Calculated properties

| formula | space group | system | method | result | observed |
|---|---|---|---|---|---|
| Cd$_{2}$Cr$_{3}$RhTe$_{8}$ | No. 15 | - | r2SCAN meta-GGA | V/N 28 Å3/atom | - |
| NaGaBr2Cl2 | Cmcm | - | DD-r²SCANH with spin-orbit coupling | difference between the lowest direct and fundamental band gaps (E$_{dir}$ − E$_{g}$) in DD-r2SCANH 0.08 eV | - |
| LuRh$_{3}$B | No. 221 | - | r2SCAN meta-GGA | total magnetic moment per atom 0.1 μ_B/atom | - |
| Fe4F13 | C2/m | - | r²SCAN+U | calculated band gap 1.2 eV | - |
| Lu$_{3}$PbB | No. 221 | - | r2SCAN meta-GGA | density 10.60 g/cm3; energy relative to competing phases 5 meV atom⁻¹; E$_{coh}$ 4.94 eV/atom; Fermi-level density of states 0.23 per eV per atom | - |
| MnBr$_{2}$ | No. 2 | - | r²SCAN+U+rVV10 | calculated band gap 3.3 eV | MnBr2 (P-3m1): band gap 5.1 eV (film, 2 layers, 1.7 K, scanning tunnelling spectroscopy) |
| Ba$_{2}$LaNbO$_{6}$ | No. 225 | - | HSE06 hybrid DFT | calculated band gap 4.5 eV | - |
| KLiMnS$_{2}$ | No. 119 | - | r2SCAN meta-GGA | density 2.57 g/cm3; energy relative to competing phases -10 meV atom⁻¹; E$_{coh}$ 3.70 eV/atom | - |
| ScMoGe | No. 139 | - | r2SCAN meta-GGA | V/N 18 Å3/atom | - |
| Co2Pd5Sn | P4/mmm | - | GGA-PBE | total magnetic moment per atom 0.0 μ_B/atom | - |
| LaBi$_{2}$ | No. 12 | - | r²SCAN+rVV10 | total magnetic moment per atom 0.0 μ_B/atom | - |
| BaCrPa$_{2}$N$_{5}$ | No. 71 | - | r2SCAN meta-GGA | shear modulus G 102 GPa; E-modulus 258 GPa | - |
| BaNi$_{3}$Sb$_{3}$ | No. 200 | - | r2SCAN meta-GGA | calculated band gap 0.0 eV | - |
| MnVO4 | Pc | - | r²SCAN+U | V/N 10 Å3/atom | - |
| Al$_{3}$O$_{3}$N | No. 221 | - | r²SCAN+rVV10 | density 4.06 g/cm3; E$_{coh}$ 6.15 eV/atom | Al3O3N (cubic, Fd-3m): density 3.78 g/cm³ (calculated from lattice parameter) |
| Hg$_{2}$WO$_{4}$ | No. 15 | - | r²SCAN+U | ΔH$_{f}$ -1.4 eV/atom | Hg2WO4 (phase not stated): formation enthalpy -958 kJ/mol (298 K) |
| SrMnHf$_{2}$O$_{6}$ | No. 146 | - | r²SCAN+U | ΔH$_{f}$ -3.4 eV/atom | - |
| YCo$_{3}$NiCu | No. 187 | - | r2SCAN meta-GGA | total magnetic moment per atom 0.8 μ_B/atom | - |
| Ca$_{3}$PdBr$_{4}$ | No. 164 | - | optB86b-vdW | V/N 30 Å3/atom | - |
| Li$_{6}$Ni$_{13}$Si$_{6}$O$_{32}$ | No. 12 | - | r²SCAN+U | calculated band gap 0.0 eV | - |
| FeZn$_{3}$ | No. 221 | - | r2SCAN meta-GGA | calculated band gap 0.0 eV | - |
| 4H-CdI$_{2}$ | - | - | r²SCAN+D4 | calculated band gap 2.7 eV | band gap 3.2 eV (an indirect gap, at an unstated temperature, by optical absorption, on a single crystal) |
| GdAu$_{2}$ | No. 70 | - | r2SCAN meta-GGA | bulk elastic modulus 100 GPa | - |
| Mg$_{5}$Pb | No. 146 | - | r2SCAN meta-GGA | density 3.78 g/cm3; energy relative to competing phases 81 meV atom⁻¹; E$_{coh}$ 1.90 eV/atom; Fermi-level density of states 0.37 per eV per atom | - |
| Li$_{3}$LuF$_{6}$ | No. 31 | - | r2SCAN meta-GGA | total magnetic moment per atom 0.0 μ_B/atom | - |
| NOI | Pnma | - | r2SCAN meta-GGA | high-frequency dielectric constant ε$_{∞}$ (r2SCAN) 6.81 | - |
| AgFeTiS$_{4}$ | No. 74 | - | r2SCAN meta-GGA | maximum local magnetic moment 3.68 μB; saturation magnetization 0.00 T; FM stabilisation energy against the most favourable competing order -104 meV per magnetic atom | - |
| BaEu$_{2}$(BO$_{3}$)$_{2}$ | No. 5 | - | r2SCAN meta-GGA | total magnetic moment per atom 1.3 μ_B/atom | - |
| Tl3MnBr5 | P63/mcm | - | r²SCAN+U+rVV10 | V/N 30 Å3/atom | - |
| FePdF$_{5}$ | No. 2 | - | r2SCAN meta-GGA | maximum local magnetic moment 3.87 μB; FM stabilisation energy against the most favourable competing order 19 meV per magnetic atom | - |
| MnCl | R-3m | transition: Néel | PBE force theorem | Weiss constant θ from force-theorem J$_{ij}$ -386 K; magnon bandwidth from the magnetic force theorem 77 meV; spin-wave velocity c from force-theorem calculations 22.7 km/s | - |
| SnSiO$_{4}$ | No. 141 | - | r2SCAN meta-GGA | density 5.52 g/cm3; E$_{coh}$ 5.51 eV/atom | - |